NbW$_{2}$ (10-10) surface (P-3m1), 7.8 Å film
functional: PET-OMat-S (machine-learned potential)
surface energy: 3.27 J/m2

tungsten disulfide (WS$_{2}$) (P6$_{3}$/mmc), two-dimensional structure, 2 layers
functional: PBE+SOC
calculated band gap: 1.29 eV
experiment: WS2 (2H, P63/mmc): optical gap 1.99 eV (monolayer, film, photoluminescence)